Simulation summary

Crystal	Space group	Case	Functional	Remark	Result	lab value
SrZn3Cu2	P6/mmm	-	DFT (PBE)	doubtful: it includes the strain energy of another functional's geometry	ΔH_mix relative to SrCu5 (P6/mmm) and SrZn5 (P6/mmm) -15.16 meV/atom	-
InGaAs2	P3m1	neutral As_In, 36-atom cell	HSE06 hybrid DFT	doubtful	total spin magnetic moment of the cell 0.000 μB	-
Ti3CN2(10-10) slab	P-3m1	7.9 Å film	DFT (PBEsol)	doubtful: it includes the strain energy of another functional's geometry	surface energy 3.29 J/m2	-
KNaSe	F-43m	-	r²SCAN+D3(BJ)	-	average volume per atom 31.5 Å³/atom	KNaSe (Pnma): volume = 28.00 Å³/atom (diffraction)
Ni3S2	R32	(10-11) surface, 12.2 Å film	DFT (PBEsol)	-	workfunction 4.72 eV	-
Sn3Si5Ge8	P1	-	HSEsol	-	calculated largest eigenvalue gap in the neighborhood of the Fermi level 0.581 eV; calculated energy gap between occupied and unoccupied states 0.581 eV	-
HfZrTi6N8	P2/m	-	optB88-vdW	-	mean density of states in a window of roughly ±0.4 eV centred on EF 0.414 states/eV per atom; ΔH_mix relative to ZrTi3N4 (R-3m) and HfTi3N4 (R-3m) 1.252 meV/atom	-
RuTeSe	P2_13	-	DFT (PBE)	-	highest phonon frequency at q = 0 for the cell used in the calculation 244.0 cm^-1; ΔH_mix relative to RuTe2 (Pa-3) and RuSe2 (Pa-3) 9.880 meV/atom	-
TaNbAsP	Cm	under -0.75% of biaxial strain in the (010) plane (on the ordered crystal's own axes)	DFT (PBE)	-	lattice parameter a 11.99 angstrom; cell length b 3.449 angstrom; length of lattice vector c 6.714 angstrom	-
SnSiO4(001) slab	P-42_1m	11.9 Å film	DFT (PBE)	-	workfunction 5.17 eV	-
WS2	-	neutral S_W in a sheet, 36-atom cell	DFT-LDA	-	conduction band minimum below the vacuum level 5.03 eV	-
Fe2TeSe3	Pm	-	PET-OMat-S (machine-learned potential)	-	polycrystalline shear wave velocity 3.299 km/s; elastic Debye temperature θD 417.5 K	-
Ga2AlAs3	I-4m2	Si_Ga, 1 in 10	DFT (PBE)	-	lattice parameter a 4.079 angstrom; length of lattice vector c 17.29 angstrom; average distance from the dopant site to its 4 nearest neighbors 2.436 angstrom; volumetric strain based on volume per atom 0.484 %	-
alpha-CsCl	Pm-3m	-	DFT (PBEsol)	-	calculated Eg^dir 5.227 eV	band gap = 8.3 eV
InAlPAs	R3m	-	DFT (PBE)	-	lattice parameter a 4.116 angstrom; length of lattice vector c 20.32 angstrom; D_calc 4.139 g/cm³; mean nearest-neighbour (NN) spacing 2.497 angstrom; shortest interatomic distance 2.468 angstrom	-
ScIn2GaO6	R3	-	DFT (PBE)	-	calculated largest eigenvalue gap in the neighborhood of the Fermi level 2.279 eV; calculated energy gap between occupied and unoccupied states 2.279 eV	-